When tetragonal Sn2HfBa3O9 (P4/mmm) is calculated with r2SCAN, the lattice constant a is 4.151 Å, the lattice constant c is 12.40 Å, the density is 7.555 g/cm³, the mean distance to the nearest neighbour is 2.240 Å, the shortest distance from Ba to its first shell of neighbours is 2.916 Å and the longest distance from Ba to its first shell of neighbours is 2.942 Å. When trigonal AlInSb2 (P3m1) (+2% uniaxial strain along [11-20], other dimensions held) is calculated with GLLB-SC, the calculated band gap is 0.72 eV. We ran PBE on rhombohedral Ge2SnN4 (R3m) and found that its energy of formation is 0.19 eV/atom. We ran PBEsol on orthorhombic Ti2S3O (Amm2) (+1.6% uniaxial strain along [010]) and found that its lattice constant a is 3.231 Å, its lattice constant b is 8.378 Å, its lattice constant c is 7.255 Å, its density is 3.516 g/cm³, its mean distance to the nearest neighbour is 2.166 Å and its shortest distance from O to its first shell of neighbours is 1.925 Å. When tetragonal Al2PSb (P-4m2) is calculated with GW (G0W0@LDA), the calculated smallest direct gap is 1.050 eV. When trigonal SnSrCO (P3m1) is calculated with HSE06, the calculated band gap is 1.24 eV. Experimentally, unstrained ScLaO3 (Pnma) has a band gap of 6.0 eV (onset of optical conductivity). We ran PBEsol on cubic perovskite ScLaO3 (Pm-3m) (on the lattice of ScInO3) and found that its calculated band gap is 2.73 eV. When CsNiCl3 (P63/mmc) is measured, the optical gap is 3.51 eV (powder, diffuse reflectance). We ran TPSS on CsNiCl3 (P63/mmc) and found that its calculated band gap is 1.55 eV. We ran PBEsol on ZrCo6Ge3Si3 (P-6m2) (+1% biaxial strain in the (0001) plane) and found that its lattice constant a is 4.968 Å, its lattice constant c is 7.568 Å, its density is 7.668 g/cm³, its mean distance to the nearest neighbour is 2.376 Å, its shortest distance from Co to its first shell of neighbours is 2.339 Å and its longest distance from Co to its first shell of neighbours is 2.572 Å. We ran PBEsol on orthorhombic Nb5TaAs2P4 (Imm2) (+1% uniaxial strain along [001]) and found that its lattice constant a is 3.332 Å, its lattice constant b is 3.361 Å, its lattice constant c is 34.58 Å, its density is 7.885 g/cm³, its mean distance to the nearest neighbour is 2.534 Å and its shortest distance from Ta to its first shell of neighbours is 2.526 Å. Experiment gives unstrained FeAs (MnP type, Pnma) an ordered moment of 0.5 μB (for Fe, double helix magnetic order). We ran LAK on MnP-type FeAs (Pnma) (+0.75% biaxial strain in the (100) plane) and found that its largest spin moment on one atom is 1.966 μB. We ran PBEsol on cubic Cu4AuY (F-43m) and found that its density of states within about 0.2 eV of the Fermi level is 0.565 states/eV per atom. When orthorhombic NbScN2O (Cmmm) (+2% uniaxial strain along [010], other dimensions held) is calculated with PBE, the calculated band gap is 1.21 eV. We ran RPBE on FePdAs2Se2 (P21) (at 5 GPa) and found that its calculated band gap is 0.34 eV. When YInN2 (R-3m) is calculated with RPBE, the hole mass (harmonic mean over directions) is 0.634 m_e. When Fe2CoNi (P2/m) (-1.6% biaxial strain in the (100) plane) is calculated with EAM (force field), the energy relative to the unstrained cell is 6.423 meV/atom and the mean in-plane stress, positive in tension is -5.790 GPa. We ran GW (G0W0@PBE) on trigonal AlLiO2 (P3m1) and found that its calculated band gap is 4.17 eV. When rhombohedral AlGa3P4 (R3m) (at 3 GPa) is calculated with PBE, the volume is 20.1 Å³/atom. We ran SevenNet-0+D3(BJ) (machine-learned potential) on rhombohedral NbLiSe3 (R3c) (remark: doubtful: the cell is unstable against strain in DFT) and found that its elastic constant C11 is 62.29 GPa, its elastic constant C12 is 20.06 GPa, its elastic constant C13 is 27.94 GPa, its elastic constant C33 is 63.25 GPa and its elastic constant C44 is -15.86 GPa. We ran PBE on trigonal HfSi2C3 (P3m1) (on the lattice of GeSi2C3) (remark: doubtful) and found that its density of states within about 0.2 eV of the Fermi level is 0.116 states/eV per atom. When tetragonal Au4NBr (I-4m2) is calculated with PET-MAD-S 1.6 (machine-learned potential) (remark: without LO-TO splitting), the top optical phonon is 492 cm-1. When HAlO2 (Pa-3) (+2.4% uniaxial strain along [001]) is calculated with r2SCAN, the mean electron mass is 0.38 m_e. We ran r2SCAN on orthorhombic Ti2Zr3HfN6 (Amm2) (+1.5% biaxial strain in the (001) plane) and found that its lattice constant a is 4.552 Å, its lattice constant b is 4.551 Å, its lattice constant c is 13.36 Å, its density is 7.583 g/cm³, its mean distance to the nearest neighbour is 2.171 Å and its shortest distance from N to its first shell of neighbours is 2.118 Å. When Hf4Co7Ge6 (Im-3m) is calculated with PBE, the volume is 14.2 Å³/atom.